## ordered Sn$_{0.5}$Ge$_{0.5}$In$_2$Se$_4$ (#160), neutral In$_{Se}$ center (next to 1 Ge and 3 In), calculated in a cell of 28 atoms
r2SCAN results
density of states within about 0.4 eV of the Fermi energy: 0.239 states/eV per atom

## TiRh4Zn2Ga (P4/mmm), neutral Zn vacancy (site 2 of 2), 32-atom cell, from the pure elements
HSE06 results
remark: doubtful: it includes the strain energy of another functional's geometry
defect formation energy: 3.00 eV

## CdCu$_2$GeSe$_3$Te (#8), S$_{Te}$ center, substituted fraction x = 1/4
SevenNet-l3i5 (machine-learned potential) results
energy of substitution: -0.37 eV

## ordered Si$_{0.5}$Ge$_{0.5}$O$_2$ (#65), vanadium dopant on a Si site, substituted fraction x = 1/4
r2SCAN results
net spin magnetisation per cell: 1 Bohr magnetons
highest spin magnetic moment among all atomic sites: 1.009 Bohr magnetons

## Zr2WSi2 (P4/mbm)
HSE06 results
calculated energy band gap: 0.00 eV

## ordered Mg$_{0.1}$Cd$_{0.1}$Zn$_{0.8}$Te (#1), neutral H$_{i}$ center, calculated in a cell of 40 atoms
r2SCAN results
largest displacement magnitude among host-lattice atoms: 0.069 Å

## Heusler ScCu2Ga (Fm-3m), W substituting for Sc, 1 in 8
HSEsol results
density of states within about 0.4 eV of the Fermi energy: 0.235 states/eV per atom

## HfN$_7$Zr$_6$ (#139), O$_{N}$ center (site 2 of 4), 7.14% O-doped
r2SCAN results
unit-cell parameter a: 3.233 Å
lattice constant c: 32.11 Å
mean dopant–neighbour distance over the 6 closest atoms: 2.308 Å
ΔV$_{atom}$/V$_{atom}$: -0.035 %

## Pt$_5$Rh (#65)
PBEsol results
Debye temperature from elastic constants: 281.8 K

## AsCoTe (#198)
HSE06 results
unit-cell parameter a: 5.965 Å
mass density: 8.184 g/cm^3
mean distance to the closest neighbouring atom: 2.456 Å
shortest nearest-neighbor distance: 2.419 Å

## ScHf2NbO8 (C2), N substituting for O (4-fold site), 1 in 16
r2SCAN+rVV10 results
remark: doubtful: it includes the strain energy of another functional's geometry
energy of substitution: 5.34 eV

## ordered Hg$_{0.375}$Zn$_{0.625}$S$_{0.625}$Se$_{0.375}$ (#156), I$_{Se}$ center (next to 4 Hg), substituted fraction x = 1/9
r2SCAN+D3(BJ) results
remark: doubtful: the moment doesn't fit the electron count, so bands are partly filled on this k-mesh
calculated energy gap between occupied and unoccupied states: 0.000 eV

## Mg2Ni3Si (R-3m), neutral Si-on-Ni antisite, 24-atom cell
HSE06 results
density of states within about 0.4 eV of the Fermi energy: 0.314 states/eV per atom

## Co2NiCu3 (P3m1)
PBEsol results
unit-cell parameter a: 2.469 Å
lattice constant c: 12.35 Å
mass density: 9.352 g/cm^3
mean distance to the closest neighbouring atom: 2.453 Å
shortest nearest-neighbor distance: 2.419 Å

## ordered In$_{0.25}$Al$_{0.5}$Ga$_{0.25}$P$_{0.75}$As$_{0.25}$ (#6)
PBEsol results
cell volume per atom: 22.1 Å³ per atom

## monoclinic ClKO$_3$ (#11)
MACE-MPA-0 (machine-learned potential) results
ΔH$_f$: -0.93 eV per atom
expt.: formation enthalpy -397.7 kJ/mol (298.15 K, National Bureau of Standards evaluation of thermochemical measurements)

## HfTi3C2 (P-3m1), Mn substituting for Hf, 25% Mn
PBEsol results
unit-cell parameter a: 6.117 Å
lattice constant c: 4.933 Å
mean dopant–neighbour distance over the 3 closest atoms: 1.969 Å
ΔV$_{atom}$/V$_{atom}$: -3.222 %

## silver zinc phosphate (#82), Si$_{P}$ center, substituted fraction x = 1/5
HSE06 results
remark: doubtful: it includes the strain energy of another functional's geometry
energy of substitution: 1.73 eV

## B$_4$CrW$_3$(100) surface (#44), film thickness 7.7 Å
HSE06 results
electron work function: 4.57 eV

## GeSiTi (#6)
HSE06 results
modulus of rigidity (Hill average): 101.5 GPa
Young's modulus (Voigt–Reuss–Hill average): 242.7 GPa
VRH Poisson's ratio: 0.195
longitudinal wave velocity of the polycrystalline aggregate: 6.981 km/s
transverse acoustic velocity v$_T$ in polycrystalline form: 4.295 km/s
Debye temperature from elastic constants: 572.9 K

## SiO2, (10-11) film, about 14 Å thick
HSE06 results
valence band maximum below the vacuum level: 8.10 eV

## CdHg$_2$Te$_3$ (#22)
Stillinger-Weber (force field) results
remark: doubtful: it relaxed to a cell whose proportions differ from the given one's by over 8%
cell volume per atom: 28.2 Å³ per atom

## Hf3Zr2CN4 (R3m), neutral Zr vacancy (site 1 of 2), 30-atom cell
HSE06 results
density of states within about 0.4 eV of the Fermi energy: 0.201 states/eV per atom

## Pt$_4$V (#87)
HSE06 results
remark: doubtful: it includes the strain energy of another functional's geometry
ΔH$_f$: -0.42 eV per atom

## Hf3Si2 (P4/mbm), (100) surface, 14.0 Å film
r2SCAN results
mean distance to the closest neighbouring atom: 2.612 Å
film thickness measured between the outermost atomic centers: 12.66 Å
shortest nearest-neighbor distance: 2.411 Å

## SrMgAg5 (I-4m2), neutral Sr interstitial, 28-atom cell
PBEsol results
density of states within about 0.4 eV of the Fermi energy: 0.344 states/eV per atom

## ordered AlP$_{0.5}$As$_{0.25}$Sb$_{0.25}$ (#156)
PBEsol results
lowest optical phonon frequency at Γ (imaginary shown as negative): 46.76 cm⁻¹

## BiSe$_2$Ti(11-20) surface (#187), film thickness 7.0 Å
PBEsol results
density of states within about 0.2 eV of the Fermi energy: 0.429 states/eV per atom
highest spin magnetic moment among all atomic sites: 0.000 Bohr magnetons

## AlHLiO$_5$P (#2)
HSE06 results
calculated maximum gap around the Fermi energy: 7.931 eV
calculated energy gap between occupied and unoccupied states: 7.931 eV

## Mg$_6$PdRh$_2$(10-10) surface (#164), film thickness 7.8 Å
PBEsol results
surface energy γ: 1.41 J/m2

## B$_4$RuW(11-20) surface (#187), film thickness 8.7 Å
PBEsol results
density of states within about 0.2 eV of the Fermi energy: 0.427 states/eV per atom

## Br$_2$Pb$_3$SeTe (#2)
revTPSS results
remark: doubtful: it includes the strain energy of another functional's geometry
ΔH$_f$: -0.66 eV per atom